According to PBEsol, argentic fluoride (P2$_{1}$/c) (+1% isotropic strain within the (001) plane) has a lowest optical phonon at the zone centre (negative if imaginary) of 54.64 cm⁻¹. According to r2SCAN+rVV10, diarsenic triselenide (P$\bar{3}$m1) has a computed band gap of 0.7 eV. Measurements on As2Se3 (amorphous) find an optical gap of 1.76 eV (Tauc plot). According to r2SCAN, KNa$_{2}$POS$_{3}$ (Cm) has a lowest optical phonon at the zone centre (negative if imaginary) of 80.02 cm⁻¹, a mean electronic relative permittivity of 3.207 and a long-wavelength refractive index (mean over directions) of 1.791. At the r2SCAN+rVV10 level, Sr$_{2}$LaFeRu$_{2}$O$_{9}$ (P$\bar{3}$m1) shows a density of states within about 0.4 eV of the Fermi level of 0.185 states/eV per atom, a spin polarisation near the Fermi level of -97.69 % and a largest spin moment on one atom of 3.855 μB. According to HISS, HgZn3S2Se2 (Cmm2) has an elastic Debye temperature of 265.9 K. At the DD-RSH-CAM level, AgHgPSe$_{4}$ (Pc) shows a computed band gap of 2.0 eV. According to r2SCAN, cubic boron monoarsenide (F$\bar{4}$3m) has a volume of 14 Å³ per atom. Experimentally, it has a volume of 13.63 Å³/atom (diffraction). According to r2SCAN, AlPd$_{2}$Cu (Fm$\bar{3}$m) has a density of 9.274 g/cm³, a mean distance to the nearest neighbour of 2.603 Å, a lattice constant a of 6.012 Å and a mean distance from the Al site to its 8 nearest neighbours of 2.603 Å. At the r2SCAN+D4 level, ordered In$_{0.5}$Ga$_{0.25}$Al$_{0.25}$P (I$\bar{4}$) shows a highest zone-centre vibration of the computed cell of 437.1 cm⁻¹ and an energy of mixing from In3AlP4 and Ga3AlP4 in the I-42m structure of 4.235 meV/atom. At the HSE12+SOC level, Na$_{3}$TeF (Pm$\bar{3}$m) shows a lowest optical phonon at the zone centre (negative if imaginary) of 109.0 cm⁻¹. According to MVS, MnPt$_{5}$ (Cmmm) has a computed band gap of 0.0 eV. According to BLYP, Mg$_{2}$YAs$_{2}$ (P$\bar{3}$m1) (remark: without LO-TO splitting) has a highest zone-center phonon of 264 cm⁻¹. According to HSE06, Ti$_{2}$NbZn (Cmmm) has a volume of 17 Å³ per atom. According to r2SCAN, Cu$_{4}$HgO$_{5}$ (I4/m) (remark: without LO-TO splitting) has a highest zone-center phonon of 728 cm⁻¹. According to optPBE-vdW, TaWAs$_{2}$ (Imm2) has a computed band gap of 0.0 eV. According to optB88-vdW, Li$_{3}$Zn (I4/mmm) has a density of states within about 0.2 eV of the Fermi level of 0.381 states/eV per atom and a mean Fermi velocity of 8.461 10⁵ m/s. According to HSE06, Co$_{2}$ZnSn (I4/mmm) has a computed band gap of 0.0 eV. According to LAK, CuAl2-type iron digermanide (+2.4% (110) biaxial strain, out-of-plane dimension fixed) has a density of states within about 0.2 eV of the Fermi level of 0.326 states/eV per atom, a spin polarisation near the Fermi level of 19.16 % and a largest spin moment on one atom of 2.423 μB. When unstrained FeGe2 (I4/mcm) is measured, the ordered moment is 1 μB (for Fe, 4.2 K, approximate). At the PBEsol level, ordered Ba$_{0.5}$Sr$_{0.25}$Ca$_{0.25}$S (P2/m) shows a transverse speed of sound in a polycrystal of 2.763 km/s and an elastic Debye temperature of 300.9 K. According to LDA, Ba$_{2}$CuAgGe$_{6}$ (Amm2) has a density of states within about 0.4 eV of the Fermi level of 0.251 states/eV per atom. At the r2SCAN+rVV10 level, SnZr$_{3}$SSe$_{7}$ (P3m1) shows an electron effective mass of 0.48 electron masses. According to r2SCAN, CaAu$_{2}$Si (R$\bar{3}$m) (remark: doubtful) has a resistivity from phonons at 300 K (in the basal plane) of 23.73 μΩ cm, a resistivity from phonons at 300 K (along c) of 230.4 μΩ cm, an electron-phonon coupling constant λ of 1.233 and an electrons' mean free path at 300 K of 3.523 nm. At the r2SCAN level, SrCa$_{2}$Ga$_{4}$ (Immm) (+3.6% isotropic strain within the (001) plane) shows a density of states within about 0.2 eV of the Fermi level of 0.529 states/eV per atom, an energy relative to the unstrained cell of 15.98 meV/atom and a mean in-plane stress, positive in tension of 2.576 GPa. At the SOGGA level, AgPt (P4/nmm) shows a computed band gap of 0.0 eV.